First-principles data

PBEsol predicts that PdAs2 (C2/c) has a cell parameter a of 7.004 Å, a unit-cell edge length b of 6.201 Å, a c of 6.204 Å, a crystal density of 7.342 g/cc, a ⟨dNN⟩ of 2.425 Å and a β (conventional cell) of 120.6 deg. In experiments on PdAs2 (pyrite, Pa-3), the density is 7.94 g/cm³ (298 K). PBE+D3(BJ) gives a two-dimensional (2D) nanosheet of InTe (indium monotelluride) (two layers, turned 180°, Te over Te) a cell parameter a of 4.289 Å, a ⟨dNN⟩ of 2.815 Å, a z_max − z_min of the atomic positions of 15.24 Å and a spacing d between monolayer centers in the bilayer of 9.638 Å. GLLB-SC predicts that WMoSe2S2 (P-6m2) (2 + 2 superlattice) has a hole conductivity effective mass (directional harmonic mean) of 0.778 mₑ. PW91 gives tetragonal TiSe₂ (titanium diselenide) (I4̄2d) an atomic volume of 30.6 Å³ per atom. Measurements on TiSe2 (P-3m1) find a volume of 21.80 Å³/atom (diffraction). LDA gives rhombohedral YScN₂ (R3̄m) a calculated band-gap energy of 0.00 eV. HSE06 predicts that trigonal SnPbSSe (P3m1) (1 + 1 superlattice) (remark: doubtful: so small a gap may close between the k-points) has a calculated band-gap energy of 0.08 eV. HSE03 predicts that rhombohedral BiAlO3 (R3c) has a calculated band-gap energy of 3.75 eV. r²SCAN gives tetragonal SrBaZr₂O₆ (P4/mmm) a cell parameter a of 4.178 Å, a c of 8.356 Å, a crystal density of 5.731 g/cc, a ⟨dNN⟩ of 2.253 Å and a mean interatomic distance between zirconium and its 6 nearest neighbouring atoms of 2.089 Å.